At the OFR2 level, NbNi<sub>2</sub>Al in #194 shows a volume of 13.3 Å³/atom.
At the r2SCAN+D3(BJ) level, HfZr<sub>2</sub>Se<sub>3</sub>Te<sub>3</sub> in #157 shows a volume of 28.2 Å³/atom.
At the PET-OMat-S (machine-learned potential) level, Na<sub>4</sub>Au<sub>2</sub>PBi in #38 shows a volume of 24.9 Å³/atom.
At the DFT (LDA) level, SnCSi<sub>6</sub> in #111 shows a volume of 18.1 Å³/atom.
According to HSE06+D3(BJ), CF<sub>5</sub>NS<sub>2</sub> in #2 has a volume of 15.6 Å³/atom. Measurements on it find a volume of 15.72 Å³/atom (diffraction).
At the DFT (LDA) level, InAlPSb in #17 shows a volume of 26.3 Å³/atom.
According to DFT-HSE06, ZrCuGa<sub>2</sub> in #123 (at 1.5 gigapascals) has a volume of 16.0 Å³/atom.
According to PET-OMAD-S (machine-learned potential), Cd4SnTe5 in Immm has a volume of 27.6 Å³/atom.
According to PET-MAD-S 1.6 (machine-learned potential), CuF<sub>3</sub> in #182 (biaxial ε<sub>∥</sub> = -3%, (10-10) plane) has a volume of 10.3 Å³/atom.
According to DFT-r2SCAN, Pd<sub>2</sub>AuAl in #123 has a volume of 15.2 Å³/atom.
According to DFT-r2SCAN, SnSi<sub>4</sub>Ge<sub>2</sub>C in #6 (biaxial ε<sub>∥</sub> = +1%, (001) plane) has a volume of 19.8 Å³/atom.
According to DFT-r2SCAN, wurtzite GaP in P63mc (-0.8% uniaxial strain along [11-20]) has a volume of 20.1 Å³/atom. As measured, unstrained GaP (F-43m) has a volume of 20.24 Å³/atom (diffraction).
At the r2SCAN+SOC level, Nb2Cu3 in Immm shows a volume of 14.2 Å³/atom.
According to DFT-r2SCAN, Cu<sub>2</sub>HgGeSe<sub>2</sub>Te<sub>2</sub> in #42 (biaxial ε<sub>∥</sub> = +0.8%, (010) plane) has a volume of 26.2 Å³/atom.
At the PET-OMAD-S (machine-learned potential) level, KBaLaWO6 in F-43m shows a volume of 15.9 Å³/atom.
According to DFT-PBEsol, KAg2SbSe4 in I-42m (+1% biaxial strain in the (100) plane) has a volume of 28.3 Å³/atom.
According to PET-OMAD-S (machine-learned potential), LaIn<sub>2</sub> in #74 has a volume of 27.5 Å³/atom.
According to DFT (LDA), CuRh2 in P-3m1 has a volume of 12.7 Å³/atom.
At the DFT-r2SCAN level, TiMoPd in P4/nmm shows a volume of 15.5 Å³/atom.
According to PET-MAD-S 1.6 (machine-learned potential), BaScS<sub>2</sub>F in #123 has a volume of 21.7 Å³/atom.
At the r2SCAN+D3(BJ) level, Zr<sub>3</sub>SSe<sub>5</sub> in #156 (at 4 gigapascals) shows a volume of 22.9 Å³/atom.
According to HSE06+D3(BJ), 1T-PdSe<sub>2</sub> (at 1 gigapascals) has a volume of 18.3 Å³/atom. Experiment gives PdSe2 (Pbca) at ambient pressure a volume of 21.20 Å³/atom (diffraction).
According to r2SCAN+SOC, Sr6SiGeO2 in Imm2 (at 2 GPa) has a volume of 24.7 Å³/atom.
At the PET-MAD-S 1.6 (machine-learned potential) level, ordered Sc<sub>0.625</sub>Al<sub>0.375</sub>N in #166 shows a volume of 10.1 Å³/atom.
According to DFT-HSE06, Hf4AgGa in I422 has a volume of 20.4 Å³/atom.
At the PET-OMat-S (machine-learned potential) level, Na<sub>2</sub>Li<sub>2</sub>HfO<sub>4</sub> in #12 shows a volume of 12.2 Å³/atom.
At the MACE-MPA-0 (machine-learned potential) level, Ga2Al2As3Sb in Fmm2 shows a volume of 24.9 Å³/atom.
At the DFT (LDA) level, InAl<sub>3</sub>SbAs<sub>3</sub> in #156 (biaxial ε<sub>∥</sub> = +1.5%, (10-10) plane) shows a volume of 25.4 Å³/atom.
According to DFT-r2SCAN, Fr<sub>2</sub>Rb<sub>2</sub>Ag<sub>4</sub>Te<sub>3</sub>Se in #8 has a volume of 35.5 Å³/atom.
At the DFT-r2SCAN level, Zr<sub>2</sub>CoSi<sub>2</sub> in #12 (uniaxial [010] strain of -0.8%) shows a volume of 15.8 Å³/atom.
At the DFT-PBEsol level, RbScTe<sub>2</sub> in #194 (biaxial ε<sub>∥</sub> = -0.8%, (0001) plane) shows a volume of 32.4 Å³/atom.
At the DFT-HSE06 level, VCuNi in #187 shows a volume of 11.7 Å³/atom.